KAg<sub>3</sub>S<sub>2</sub> (space group P-3m1) / HSE06 hybrid DFT / theoretical minimum vertical gap between the valence and conduction bands 2.99 eV
Ca<sub>2</sub>CdAs<sub>2</sub> (space group Cmc2<sub>1</sub>) / HSE06 hybrid DFT / theoretical minimum vertical gap between the valence and conduction bands 1.63 eV; vs expt.: band gap = 1.0 eV (UV/vis absorption)